r2SCAN gives boron substituting for germanium (BGe) in GeSi2N4 (I-42d, tetragonal) (sublattice concentration 1/4) a theoretical max. energy gap near EF of 3.475 eV and a theoretical E_LUMO − E_HOMO of 0.000 eV.

WC gives a sheet of In2SeS a theoretical max. energy gap near EF of 1.554 eV and a theoretical E_LUMO − E_HOMO of 1.554 eV.

revPBE gives rocksalt lead selenide (Fm-3m, cubic) a theoretical max. energy gap near EF of 0.525 eV and a theoretical E_LUMO − E_HOMO of 0.525 eV. Measurements on PbSe (Fm-3m) find a band gap of 0.26 eV (295 K, optical absorption edge).

PBE+D3(BJ) predicts that a neutral B vacancy in GaB2Al3N6 (P31m) (36-atom cell) has a theoretical max. energy gap near EF of 2.736 eV and a theoretical E_LUMO − E_HOMO of 0.427 eV.

HSE06@PBE predicts that a neutral Te vacancy (next to 3 Cd and 1 Mg) in MgCdTe2 (R3m) (28-atom cell) has a theoretical max. energy gap near EF of 2.054 eV and a theoretical E_LUMO − E_HOMO of 2.054 eV.

PBE predicts that a free-standing 2D crystal of germanium phosphide (GeP) has a theoretical max. energy gap near EF of 1.615 eV and a theoretical E_LUMO − E_HOMO of 1.615 eV.

RPBE predicts that hausmannite (manganese(II,III) oxide) (remark: not the ground state) has a theoretical max. energy gap near EF of 0.205 eV and a theoretical E_LUMO − E_HOMO of 0.205 eV.

HSE06@PBE predicts that WMoCd2O8 (P2, monoclinic) has a theoretical max. energy gap near EF of 4.263 eV and a theoretical E_LUMO − E_HOMO of 4.263 eV.

HSE06 gives N substituting for O in ThHf2O6 (P-31m) (16.7% N) a theoretical max. energy gap near EF of 2.674 eV, a theoretical E_LUMO − E_HOMO of 2.590 eV, a net magnetic moment of the simulation cell (spin only) of 1 μB and a largest local magnetic moment (spin contribution) of 0.665 μB.

LDA predicts that a neutral nitrogen vacancy (VN) (site 3 of 6) in Al5GaN6 (Cm, monoclinic) (36-site supercell) (remark: doubtful: the moment doesn't fit the electron count, so bands are partly filled on this k-mesh) has a theoretical max. energy gap near EF of 2.672 eV and a theoretical E_LUMO − E_HOMO of 0.000 eV.

PBE+D3(BJ) predicts that the neutral tin self-interstitial (Sn_i) in SnZnCdGeO6 (R3, rhombohedral) (40-site supercell) has a theoretical max. energy gap near EF of 1.114 eV and a theoretical E_LUMO − E_HOMO of 1.114 eV.

PW91 predicts that HfMgN2 (I-42d, tetragonal) has a theoretical max. energy gap near EF of 2.517 eV and a theoretical E_LUMO − E_HOMO of 2.517 eV.